compound  space group  case  theory  result  experiment
rhombohedral C  R-3m  -  DFT (LDA)  volume 8.9 Å³/atom  C (Fd-3m): volume = 5.67 Å³/atom (293 K, diffraction)
rock-salt TiC (001) surface  Fm-3m  t_film = 8.6 Å  DFT-PBE  work function 4.46 eV  work function = 3.8 eV ((001) face, experiment quoted from Oshima et al.)